{"compound": "SrNi4O8", "space_group": "R-3m", "system": "Co substituting for Ni (site 1 of 2), 25% Co", "method": "r2SCAN", "near-Fermi-level density of states (DOS, window half-width ≈ 0.4 eV) [states/eV per atom]": 0.390, "spin polarization near the Fermi level [%]": 90.54, "net μ_spin per cell [μB]": 1, "largest local magnetic moment (spin contribution) [μB]": 0.366}
{"compound": "CsK2ScP2O8", "space_group": "P-3m1", "system": "neutral P interstitial, 28-atom cell", "method": "PBEsol", "net μ_spin per cell [μB]": 1, "largest local magnetic moment (spin contribution) [μB]": 0.168}
{"compound": "InIr2W", "space_group": "P4/mmm", "system": "substitutional Ag impurity at the In site, on 1 of 8 sublattice sites", "method": "r2SCAN", "energy of substitution [eV]": 0.13}
{"compound": "Ag3Au4 (010)", "space_group": "Immm", "system": "d_slab = 10.2 Å", "method": "HSE06", "workfunction [eV]": 4.53}
{"compound": "CuGaTa4", "space_group": "I422", "system": "neutral vacancy on the Cu sublattice, 24-atom supercell", "method": "r2SCAN", "near-Fermi-level density of states (DOS, window half-width ≈ 0.4 eV) [states/eV per atom]": 0.736}
{"compound": "scheelite-type ScVO4", "space_group": "I41/a", "measured": "ScVO4 (I41/amd): volume 11.79 Å³/atom (296 K, diffraction)", "method": "r²SCAN+D3(BJ)", "average volume per atom [Å^3/atom]": 10.3}
{"compound": "CaGePt", "space_group": "P2_13", "measured": "CaGePt (Pnma): volume 19.59 Å³/atom (diffraction)", "method": "PET-OMat-S (machine-learned potential)", "average volume per atom [Å^3/atom]": 23.1}
{"compound": "HfZn3Zr2", "space_group": "P4/mmm", "method": "r2SCAN", "average volume per atom [Å^3/atom]": 18.1}
{"compound": "BaAu12", "space_group": "C2/m", "system": "In substituting for Au (site 2 of 3), 1 in 24", "method": "HSE06", "near-Fermi-level density of states (DOS, window half-width ≈ 0.4 eV) [states/eV per atom]": 0.232}
{"compound": "AuK2Sb", "space_group": "Cmcm", "system": "substitutional Se impurity at the Sb site, on 1 of 8 sublattice sites", "method": "r2SCAN", "computed largest spacing between adjacent energy levels near the Fermi level [eV]": 0.826, "computed HOMO-LUMO energy gap ΔEHL [eV]": 0.000}
{"compound": "Hf2NbMo3", "space_group": "R-3m", "system": "W substituting for Hf, 1 in 8", "method": "r2SCAN", "energy of substitution [eV]": 1.32}
{"compound": "B3CsH3", "space_group": "Fm-3m", "system": "substitutional Si impurity at the B site, on 1 of 24 sublattice sites", "method": "LDA", "computed largest spacing between adjacent energy levels near the Fermi level [eV]": 3.632}
{"compound": "Ag3In", "space_group": "I4/mmm", "method": "HSE06", "remark": "doubtful: the k-mesh, or the interpolation on it, may be too coarse", "near-Fermi-level density of states (DOS, window half-width ≈ 0.4 eV) [states/eV per atom]": 0.268}
{"compound": "ilmenite O3SnZn", "measured": "optical gap 3.7 eV (at an unstated temperature, by optical absorption)", "method": "GW (G0W0 from r²SCAN)", "computed largest spacing between adjacent energy levels near the Fermi level [eV]": 3.484, "computed HOMO-LUMO energy gap ΔEHL [eV]": 3.484}
{"compound": "Mn2O8V3", "space_group": "C2/m", "system": "substitutional Fe impurity at the Mn site, on 1 of 4 sublattice sites", "method": "r2SCAN", "energy of substitution [eV]": 1.65}
{"compound": "ordered Sr1.5Ca1.5Ga2P4", "space_group": "C2", "method": "MACE-MPA-0+D3(BJ) (machine-learned potential)", "modulus of rigidity (Hill average) [GPa]": 30.44, "Hill-averaged Young's modulus [GPa]": 77.79, "maximum zone-centre vibrational frequency of the computational cell [cm^-1]": 356.4, "alloy formation enthalpy from the C2/c parent compounds Sr3Ga2P4 and Ca3Ga2P4 [meV atom⁻¹]": 9.112, "isotropic Poisson ratio (VRH)": 0.278, "aggregate compressional wave velocity VP [km s⁻¹]": 5.203}